Computed values

Rb₂ZnTe₂ (rubidium zinc telluride) (P4₂/mcm, #132) by HSE06 hybrid DFT → theoretical band gap 2.7 eV
Co₂MnSc₆O₁₂ (cobalt manganese scandium oxide) (I4₁/amd, #141) by r²SCAN+U+rVV10 (remark: the magnetic order is undecided) → net moment 0.0 μB/atom
intermetallic Ru₂VGa (Fm3̄m, #225), (331)-oriented surface by r2SCAN meta-GGA → surface energy 2.9 J/m2
Ba₅Ge₃O (P4/ncc, #130), (102)-oriented surface by r²SCAN+rVV10 → surface energy 0.6 J/m2
LiZnSiPN₄ (I4̄, #82) by r2SCAN meta-GGA → theoretical least direct gap 4.57 eV
boron nitride (BN) (P3m1, #156) by HSE06 hybrid DFT → theoretical band gap 6.0 eV; vs measured: BN (hexagonal, P63/mmc): band gap 5.96 eV (indirect)
LaThB₄C₂ (R3̄m, #166), (112̄6)-oriented surface by DFT (PBEsol) → surface energy 1.6 J/m2
zinc-blende indium arsenide (F4̄3m, #216) by r²SCAN+rVV10 → energy of formation -0.4 eV/atom; vs measured: formation enthalpy -58.6 kJ/mol, or -0.304 eV/atom (298 K)
CuCdSCl (Pmmn, #59) by HSE06 hybrid DFT → theoretical least direct gap 1.24 eV, theoretical band gap with spin-orbit coupling 1.24 eV
Ca₃AsN (Cmcm, #63) by r2SCAN meta-GGA → shear modulus 38 GPa, Young's modulus 94 GPa
HgZnIn₄Se₈ (mercury zinc indium selenide) (F4̄3m, #216) by r²SCAN+rVV10 → energy of formation -0.6 eV/atom
SnGe₃(SeO₃)₈ (R3̄, #148), As on the Se site by the study of a defect (r²SCAN+rVV10, against HSE06's band edges, with one trapped carrier's self-interaction removed) → dopant's formation energy in mid-gap 1.01 eV
Na₂SnGeP₂ (Pmc2₁, #26) by r²SCAN+rVV10 → volume 23 Å³/atom
Ba₃Zr₂S₇ (barium zirconium sulfide) (Pnma, #62) by HSE06 hybrid DFT → theoretical least direct gap 1.58 eV; vs measured: Ba3Zr2S7 (P42/mnm): band gap 1.28 eV (single crystal, 295 K, photoluminescence peak)
Cs₂Mn₄Se₅ (cesium manganese selenide) (I4/m, #87) by r²SCAN+rVV10 → mean surface energy of the equilibrium shape 0.45 J/m², share of the equilibrium shape on its main form of face 24 %, flatness of the equilibrium shape 1.45, elongation of the equilibrium shape 1, sphericity of the equilibrium shape 0.92, formation energy of a 5 nm particle -1.052 eV per atom
ZnHfN₂ (zinc hafnium nitride) (P3m1, #156) by DD-r²SCANH with spin-orbit coupling → excess of the least direct gap over the band gap by DD-r2SCANH 0.37 eV
intermetallic Rh₂CuGa₄ (R3m, #160), (112̄0)-oriented surface by r2SCAN meta-GGA → work function 4.7 eV
KZr4O2N3 (R-3m) by r2SCAN meta-GGA → density 6.14 g/cm³, energy above competing phases 44 meV/atom, cohesive energy 6.62 eV/atom, states at Fermi level 0.24 per eV per atom
Gd₁₅TiSi₈O₄₀ (P1, #1) by r2SCAN meta-GGA → density 6.61 g/cm³, energy above competing phases 13 meV/atom, cohesive energy 6.91 eV/atom
V₂Te₃ (vanadium telluride) (C2/m, #12) by r²SCAN+rVV10 → energy of formation -0.5 eV/atom
corundum-type Mg4Ta2O9 (P-3c1) by DD-r²SCANH with spin-orbit coupling → excess of the least direct gap over the band gap by DD-r2SCANH 0.00 eV
intermetallic Y₂NiZn (Amm2, #38) by r2SCAN meta-GGA → density 5.76 g/cm³, energy above competing phases 38 meV/atom, cohesive energy 3.93 eV/atom, states at Fermi level 0.85 per eV per atom
intermetallic SrPd₄Al (P4/mmm, #123) by r2SCAN meta-GGA → net moment 0.0 μB/atom
Be4ZrN4 (C2/c) by HSE06 with spin-orbit coupling where it matters, averaged at 300 K, over all directions → mean hole mass in HSE06 0.84 mₑ
LaPt4Au (F-43m) by r2SCAN meta-GGA → shear modulus 66 GPa, Young's modulus 175 GPa
RbAlSe2 (C2/c) by r²SCAN+rVV10 → shear modulus 9 GPa, Young's modulus 24 GPa
TlScSiSeS₃ (P2₁, #4) by r2SCAN meta-GGA → volume 24 Å³/atom
AlZr₂Te₂ (aluminum zirconium telluride) (I4/mmm, #139) by r²SCAN+rVV10 → theoretical band gap 0.0 eV
Sr3SnSeS3 (Pm-3m) by r2SCAN meta-GGA → volume 28 Å³/atom
GeSeS (C2/c, #15) by r²SCAN+D4 → energy of formation -0.3 eV/atom
2H-NbSe2 (P63/mmc) by r²SCAN+rVV10 → density 6.14 g/cm³, energy above competing phases -46 meV/atom, cohesive energy 5.07 eV/atom, states at Fermi level 0.28 per eV per atom; vs measured: density 6.3 g/cm³ (hexagonal, 298 K)
sodium cuprate(III) (NaCuO₂) (Pnnm, #58) by r²SCAN+U → mean surface energy of the equilibrium shape 0.74 J/m², share of the equilibrium shape on its main form of face 43 %, flatness of the equilibrium shape 1.78, elongation of the equilibrium shape 2.06, sphericity of the equilibrium shape 0.78, formation energy of a 5 nm particle -1.036 eV per atom